HgNi (space group Pm3̄m), -2.25% biaxial strain in the (001) plane, other dimensions held by r2SCAN meta-GGA (remark: without LO-TO splitting) -> top optical phonon 202 cm⁻¹
antiperovskite tetracobalt nitride, -3% biaxial strain in the (111) plane by SevenNet-0 (machine-learned potential) (remark: without LO-TO splitting) -> top optical phonon 404 cm⁻¹
ZrTiPt (space group P4/nmm) by EAM (force field) (remark: without LO-TO splitting) -> top optical phonon 238 cm⁻¹
AcSBr (space group P4/nmm), +2.4% uniaxial strain along [001] by r2SCAN meta-GGA (remark: without LO-TO splitting) -> top optical phonon 251 cm⁻¹
boron arsenide (space group R3̄m) by r2SCAN meta-GGA (remark: without LO-TO splitting) -> top optical phonon 858 cm⁻¹ [measured: BAs (zinc blende, F-43m): highest zone-centre phonon 697.7 cm⁻¹ (single crystal, Raman spectroscopy)]
Fe7Al2 (space group P-3m1), +3.6% biaxial strain in the (0001) plane, other dimensions held by r2SCAN meta-GGA (remark: without LO-TO splitting) -> top optical phonon 328 cm⁻¹
TiGaN₂ (space group R3m) by PET-OMat-S (machine-learned potential) (remark: without LO-TO splitting) -> top optical phonon 655 cm⁻¹
strontium hexafluorotitanate (space group R3̄m) by r2SCAN meta-GGA (remark: without LO-TO splitting) -> top optical phonon 633 cm⁻¹
Sc₂GeO₅ (space group Cmc2₁), on the lattice of Sc2SiO5 by HSE06 hybrid DFT (remark: without LO-TO splitting) -> top optical phonon 944 cm⁻¹
argon (space group Pm3̄n), at 6 GPa by DFT-LDA (remark: without LO-TO splitting) -> top optical phonon 284 cm⁻¹
YVN₂ (space group P6₃/mmc) by PET-OMat-S (machine-learned potential) (remark: without LO-TO splitting) -> top optical phonon 662 cm⁻¹
Rb₂SrMgBi₂ (space group P4̄m2) by r2SCAN meta-GGA (remark: without LO-TO splitting) -> top optical phonon 178 cm⁻¹